| Formula | Space group | System | experiment | Method | Remark | Result |
|---|---|---|---|---|---|---|
| ordered CdSe0.5Te0.5 | No. 160 | in the Hg2SeTe lattice | - | PBE | - | bulk modulus 35 GPa |
| Ga2InN3 | Immm | - | - | SevenNet-0+D3(BJ) (machine-learned potential) | - | bulk modulus 205 GPa |
| TaMoSe2Te2 | P-6m2 | - | - | rev-vdW-DF2 | - | mean atomic volume 23.6 Å3/atom |
| Ge2InSbTe5 | P3m1 | - | - | rVV10 | - | mean atomic volume 31.5 Å3/atom |
| Ni3Pd | No. 12 | under uniaxial strain of +0.8% in the [001] direction | - | MEAM (force field) | - | strain energy 0.292 meV per atom; stress along the uniaxial loading direction (positive for tension) 0.988 GPa |
| AlGa3In2Sb6 | No. 156 | under biaxial strain of +1% in the (0001) plane | - | PET-MAD-S 1.6 (machine-learned potential) | - | mean atomic volume 31.5 Å3/atom |
| hexagonal CsMgCl3 | P63/mmc | -3% biaxial strain in the (0001) plane | - | revTPSS | - | mean atomic volume 27.7 Å3/atom |
| CoNiIn | P3m1 | +2% biaxial strain in the (0001) plane | - | LAK | - | net magnetic moment μ 0.64 μB/atom |
| Hf3SiO8 | No. 71 | ordered Imm2 structure | - | PBE | - | mean atomic volume 11.6 Å3/atom |
| ordered Ga0.125Al0.875N | No. 156 | - | - | TASK | - | theoretical band gap 5.00 eV |
| MoTaHfC3 | No. 156 | - | - | r2SCAN | - | lattice constant a 3.180 Å; cell length c 7.716 Å; density ρ 12.08 g/cm³; mean distance to the closest neighbouring atom 2.226 Å |
| SbAgSn2In2 | No. 187 | - | - | SCAN | doubtful: it includes the strain energy of another functional's geometry | ΔEf 0.16 eV/atom |
| ordered LaCl1.5I1.5 | No. 38 | - | - | optB88-vdW | without LO-TO splitting | highest optical phonon frequency at Γ 213 cm-1 |
| antimony sulfobromide | No. 62 | - | volume 26.18 Å³/atom (diffraction) | LDA | - | mean atomic volume 24.3 Å3/atom |
| CrLaTeO6 | No. 163 | - | - | SCAN | - | maximum local spin moment 2.800 μ_B |
| ordered Zr0.25Ti0.75O2 | No. 115 | - | - | r2SCAN | doubtful: it includes the strain energy of another functional's geometry | ΔEf -3.43 eV/atom |
| ordered Bi2Te0.5Se2.5 | - | two-dimensional (2D) nanosheet | - | PBE | doubtful | IP 5.85 eV |
| orthorhombic chromium vanadate | - | under uniaxial strain of -1% in the [001] direction | unstrained CrVO4 (CrVO4 type, Cmcm): ordered moment 2.1 μB (for Cr, neutron diffraction) | PBE | - | maximum local spin moment 2.299 μ_B; strain energy 0.589 meV per atom; stress along the uniaxial loading direction (positive for tension) -1.435 GPa |
| Ge2WO5 | No. 12 | - | - | PBEsol | - | mean atomic volume 14.9 Å3/atom |
| NiCoSi4 | No. 166 | under biaxial strain of +0.5% in the (10-10) plane | - | PBEsol | - | mean atomic volume 12.7 Å3/atom |
| GeHfSiO6 | No. 1 | - | - | PBEsol | - | ΔEf -2.64 eV/atom |
| HfTiIr2Si4 | Pm | at 1.5 GPa | - | r2SCAN | - | density of electronic states g(E) within roughly 0.2 eV on either side of the Fermi level 0.491 states/eV per atom |
| WSeTe | - | two-dimensional (2D) nanosheet, under an in-plane biaxial strain of +1.2% | - | Stillinger-Weber (force field) | without LO-TO splitting | highest optical phonon frequency at Γ 343 cm-1 |
| GeSi3 | P3m1 | -1.2% biaxial strain in the (0001) plane | - | PBEsol | - | softest optical mode frequency at q = 0 (negative if unstable) 79.83 cm-1 |
| VTa3O10 | No. 38 | under biaxial strain of +1.5% in the (100) plane | - | PBE | - | lattice constant a 7.068 Å; b 7.214 Å; cell length c 9.487 Å; density ρ 5.175 g/cm³; mean distance to the closest neighbouring atom 1.836 Å; shortest V nearest-neighbour distance 1.735 Å |
| Fe2Cu6MnF18 | No. 150 | - | - | PBE+U | - | maximum local spin moment 4.660 μ_B |
| carbon dioxide | No. 180 | - | - | MACE-MPA-0 (machine-learned potential) | - | softest optical mode frequency at q = 0 (negative if unstable) -243.3 cm-1 |
| FeCaF4 | No. 140 | under biaxial strain of -1.2% in the (001) plane | - | MACE-MPA-0 (machine-learned potential) | - | strain energy 1.576 meV per atom; ⟨σ∥⟩ (tension positive) -1.634 GPa |
| ordered ZnS0.5Se0.5 | No. 160 | - | - | SevenNet-l3i5 (machine-learned potential) | - | mean atomic volume 21.9 Å3/atom |
| ordered W0.5Mo0.5S1.5Se0.5 | - | two-dimensional (2D) nanosheet, -1.6% in-plane uniaxial strain perpendicular to the shortest lattice vector | - | r2SCAN | - | lattice constant a 3.231 Å; b 5.478 Å; mean distance to the closest neighbouring atom 2.414 Å; vertical distance between the top and bottom atoms 3.277 Å; shortest Mo nearest-neighbour distance 2.403 Å; first-shell Mo bond distance (max.) 2.521 Å |
| ordered ZnS0.5Te0.5 | No. 115 | - | - | PBEsol | without LO-TO splitting | highest optical phonon frequency at Γ 266 cm-1 |
| BAl2Sb3 | P3m1 | - | - | PBEsol | - | mean atomic volume 25.5 Å3/atom |